Simulation summary

When SrP in Immm, #71 is calculated with r2SCAN, the volume is 30.1 Å³/atom. In the lab, SrP (P-62m) shows a volume of 28.14 Å³/atom (diffraction).

We ran r²SCAN+rVV10 on mäkinenite (nickel selenide) and found that its density is 7.26 g/cm³, its cohesive energy is 4.15 eV/atom and its states at Fermi level is 0.42 per eV per atom. Measurements on it find a density of 7.22 g/cm³ (mäkinenite (γ), calculated from X-ray cell). Measurements on NiSe (phase not stated) find a cohesive energy of 728 kJ/mol, or 3.77 eV per atom (heats of formation).

When K<sub>2</sub>LiS<sub>3</sub>C<sub>3</sub>N<sub>3</sub> in Pna2<sub>1</sub>, #33 is calculated with HSE06, the calculated least direct gap is 5.71 eV.

We ran HSE06 on HgAu2I4 in C222 and found that its calculated least direct gap is 1.62 eV.